Computed values

Calculations on ZrTl<sub>3</sub>Cd<sub>3</sub> (R-3m, No. 166) (1/1 superlattice) with PBEsol yield a formation energy of -0.02 eV per atom.
With PBEsol, we obtain for ordered Zr<sub>0.5</sub>Ti<sub>0.5</sub>Te (P-6m2, No. 187) (1/1 superlattice) a formation energy of -0.85 eV per atom.
With LDA, we obtain for bismuth selenide chloride (BiSeCl) (P6<sub>3</sub>mc, No. 186) a formation energy of -0.79 eV per atom.
With PET-OMat-S (machine-learned potential), we obtain for B2 HfRu (Pm-3m, No. 221) a formation energy of -0.79 eV per atom. As measured, HfRu (Pm-3m) has a formation enthalpy of -0.9514 eV/atom (calorimetry).
With mBEEF, we obtain for CuHg2BS4 (I-4) a formation energy of -0.25 eV per atom.
With PET-OMat-S (machine-learned potential), we obtain for Co<sub>2</sub>TiSi<sub>2</sub> (I4/mmm, No. 139) a formation energy of -0.61 eV per atom.
Calculations on CuSiAsTe (R3m, No. 160) with HSE06 (remark: doubtful: it includes the strain energy of another functional's geometry) yield a formation energy of -0.06 eV per atom.
Calculations on Ti<sub>2</sub>Fe<sub>3</sub>As<sub>2</sub> (R3m, No. 160) with HSE06 yield a formation energy of -0.17 eV per atom.
With PBEsol, we obtain for ordered Al<sub>0.5</sub>Ga<sub>0.5</sub>Te (P4/nmm, No. 129) (2/2 superlattice) a formation energy of -0.24 eV per atom.
Calculations on cubic LaAlO3 (Pm-3m) with LDA yield a formation energy of -3.73 eV per atom. Experimentally, LaAlO3 (perovskite, R-3c) has a formation enthalpy of -1801.6 kJ/mol, or -3.7345 eV/atom (298 K).
Calculations on TiNb<sub>2</sub>Mo<sub>3</sub> (Cmmm, No. 65) with r2SCAN yield a formation energy of -0.10 eV per atom.
Calculations on FeCo<sub>4</sub>Pd<sub>3</sub> (I4/mmm, No. 139) with r2SCAN (remark: doubtful: it includes the strain energy of another functional's geometry) yield a formation energy of 0.03 eV per atom.
Calculations on CoPdSi<sub>2</sub> (P2<sub>1</sub>/m, No. 11) (1/1 superlattice) with PBEsol yield a formation energy of -0.63 eV per atom.
Calculations on Nb<sub>3</sub>Rh (Pm-3n, No. 223) with r2SCAN+rVV10 yield a formation energy of -0.31 eV per atom.
With MACE-MPA-0 (machine-learned potential), we obtain for AgInSeTe (R3m) a formation energy of -0.31 eV per atom.
With PBEsol, we obtain for HfVSe<sub>2</sub>S<sub>2</sub> (P-3m1, No. 164) (2/2 superlattice) (remark: doubtful: it includes the strain energy of another functional's geometry) a formation energy of -1.04 eV per atom.
With r2SCAN-L, we obtain for MnGaB (C2/m, No. 12) (remark: doubtful: it includes the strain energy of another functional's geometry) a formation energy of -0.11 eV per atom.
With LAK, we obtain for Co<sub>2</sub>Ni<sub>2</sub>In<sub>2</sub>BiSb (Pm, No. 6) (1/1 superlattice) (remark: doubtful: it includes the strain energy of another functional's geometry) a formation energy of 0.27 eV per atom.
Calculations on RbKCdO2 (I4mm) with RPA@r2SCAN yield a formation energy of -1.24 eV per atom.
Calculations on CuBSeS (I212121) (1 + 1 superlattice) with r2SCAN yield a formation energy of -0.32 eV per atom.
Calculations on Hf<sub>2</sub>CrZn (P4/mmm, No. 123) with LDA (remark: doubtful: it includes the strain energy of another functional's geometry) yield a formation energy of -0.04 eV per atom.
Calculations on AgAuAl<sub>2</sub> (P-1, No. 2) (2/2 superlattice) with r2SCAN yield a formation energy of -0.21 eV per atom.
Calculations on paramontroseite vanadium(IV) oxide with r2SCAN yield a formation energy of -2.57 eV per atom. When V2O4 (P21/c) is measured, the formation enthalpy is -342 kcal/mol (298 K).
Calculations on Rh2BiSbS2 (P21) (2 + 2 superlattice) with PBEsol yield a formation energy of -0.56 eV per atom.